| compound | symmetry | case | functional | remark | result | experimental value |
|---|---|---|---|---|---|---|
| rhombohedral Cu3TaSe3Te | R3m, #160 | - | DFT (r2SCAN) | - | static k value 7.3 | - |
| Mg4CoNiO6 | C2/m | - | HSE03 | - | calculated energy gap 4.02 eV | - |
| hexagonal ScSb | P63/mmc, #194 | - | DFT (PBEsol) | - | atomic volume 30.5 A^3/atom | ScSb (Fm-3m): volume = 25.05 Å³/atom (diffraction) |
| cubic Li3Tl | Fm-3m, #225 | - | DFT (PBEsol) | without LO-TO splitting | highest-frequency Γ mode without LO–TO splitting 349 cm^-1 | - |
| trigonal TaSnSSe3 | P3m1, #156 | - | r2SCAN+rVV10 | - | formation energy per atom -0.56 eV/atom | - |
| tetragonal LaInO | P4/nmm, #129 | - | rMS-RPBEl | doubtful | average DOS within approximately ±0.2 eV of the Fermi level 0.446 states/eV per atom | - |
| rhombohedral ZnAlAsS | R3m, #160 | - | DFT (PBEsol) | - | electron effective mass m* 0.16 m_0 | - |
| Hf2N2S | I4/mmm | - | SG4 | doubtful | electron effective mass m* 0.31 m_0 | - |
| monoclinic Ca2SrWO6 | C2/m, #12 | - | DFT (PBEsol) | doubtful | directional harmonic mean hole mass ⟨1/m_h*⟩⁻¹ 2.765 m_0 | - |
| famatinite Cu3SbS4 | - | +0.8% biaxial strain in the (100) plane | DFT (PBEsol) | without LO-TO splitting | highest-frequency Γ mode without LO–TO splitting 303 cm^-1 | Cu3SbS4 (I-42m): highest zone-centre phonon = 344 cm⁻¹ (film, Raman) |
| 3C-AlN | - | +3% uniaxial strain along [001] | MS-B86bl | - | E_strain 5.704 meV/atom; applied uniaxial stress (σ > 0 for tension) 6.141 GPa | - |
| tetragonal ZrCo2Sb2 | I4/mmm, #139 | - | DFT-LDA | doubtful: it includes the strain energy of another functional's geometry | formation energy per atom -0.03 eV/atom | - |